In the lab, unstrained CdTe (F-43m) shows a highest zone-centre phonon of 141 cm⁻¹ (Raman scattering). r²SCAN predicts that zinc-blende CdTe (F-43m) (+0.8% uniaxial strain along [001]) (remark: without LO-TO splitting) has a maximum zone-center phonon frequency (no LO-TO splitting) of 136 1/cm. MACE-MPA-0 (machine-learned potential) gives the Co-Ru-Sn compound CoRuSn₄ (P4/mmm, No. 123) a cell volume per atom of 20.5 Å³/atom. r²SCAN gives zincblende aluminium phosphide (+2.25% biaxial strain in the (001) plane, other dimensions held) a lowest ω_opt(Γ) (< 0 if imaginary) of 414.1 1/cm. MACE-MPA-0 (machine-learned potential) gives BaSrTi2O6 (Imm2) (+1.5% biaxial strain in the (001) plane) a strain energy of 5.669 meV atom⁻¹ and a mean in-plane stress (negative in compression) of 4.552 GPa. DFT-LDA gives the W-Mo compound WMo (P2/m, No. 10) (+2% biaxial strain in the (001) plane) a density of states N(E) averaged over approximately E_F ± 0.2 eV of 0.545 states/eV per atom. PET-OMat-S (machine-learned potential) gives the Fe-Co-Ni compound Fe₂CoNi (P4/mmm, No. 123) (-0.5% biaxial strain in the (100) plane) a strain energy of 0.064 meV atom⁻¹ and a mean in-plane stress (negative in compression) of -0.155 GPa. GGA-PBE predicts that SnGe (F-43m) has a formation energy from the elements of 0.03 eV per atom. DFT-LDA predicts that TiPS₃ (R3̄, No. 148) (on the lattice of TiPSe3) has a magnetic moment per atom of 0.04 Bohr magnetons per atom. HSE predicts that MgSiNSb (P3m1) (+1% uniaxial strain along [0001]) has a calculated energy gap of 0.75 eV. GGA-PBEsol gives a sheet of MoW3Se8 (+3% biaxial strain in its plane) an ionization energy of 5.34 eV. vdW-DF predicts that bismuth scandate (Pnma, No. 62) has a calculated energy gap of 2.98 eV. Experimentally, HfB2 (P6/mmm) has a volume of 9.90 Å³/atom (diffraction). vdW-DF-cx gives AlB2-type HfB2 (P6/mmm) a cell volume per atom of 9.8 Å³/atom. PET-OMAD-S (machine-learned potential) gives In2BSb3 (I-4m2) a cell volume per atom of 28.2 Å³/atom. GGA-PBE predicts that tantalum niobium carbide (TaNbC) (P3m1, No. 156) has a lowest ω_opt(Γ) (< 0 if imaginary) of 143.2 1/cm. GGA-PBE gives an isolated sheet of carbon (-1.5% uniaxial strain along a shortest lattice vector) a calculated energy gap of 0.00 eV. MACE-MPA-0 (machine-learned potential) predicts that ZnNi₂O₄ spinel (+3.6% biaxial strain in the (111) plane) has a cell volume per atom of 10.7 Å³/atom. GGA-PBE gives the Ti-W-Ru compound TiWRu₂ (Pmma, No. 51) (on the lattice of TiTaRu2) a mean nearest-neighbour distance of 2.632 Å and an average distance from the W site to its 14 nearest neighbors of 2.915 Å. GGA-PBEsol gives cadmium copper oxide (CdCuO₂) (P3m1, No. 156) (+2.4% uniaxial strain along [0001]) (remark: doubtful) a magnetic moment per atom of 0.16 Bohr magnetons per atom. rev-vdW-DF2 gives barium zirconium titanium oxide (Ba₂ZrTiO₆) (I4/mmm, No. 139) (on the lattice of Ba2ZrPbO6) a harmonic mean of the directional hole effective masses of 1.224 m₀. GGA-PBEsol gives scandium aluminum gallium nitride (Sc₄AlGaN₆) (C2/m, No. 12) (+2.4% biaxial strain in the (001) plane) a longest N–neighbour distance in the first coordination sphere of 2.349 Å and a strain along the (001) plane normal of -1.038 %. DFT-LDA predicts that an isolated sheet of vanadium disulfide (+3% uniaxial strain in its plane, at right angles to a shortest lattice vector, other dimensions held) has a work function Φ of 6.17 eV. GGA-PBEsol gives the Nb-Zn compound NbZn (P4/mmm, No. 123) a bulk modulus B_0 of 162 GPa. GGA-PBE gives In₂AlP₂Sb (I4mm, No. 107) a density of 5.143 g/cc, a mean nearest-neighbour distance of 2.625 Å, a lattice constant a of 3.704 Å, a c-axis lattice parameter of 20.73 Å and a mean radius of the first coordination shell around the aluminum site of 2.637 Å. PBE+U gives silver bismuth vanadium oxide (AgBiVO₄) (P4₃22, No. 95) a formation energy from the elements of -1.60 eV per atom.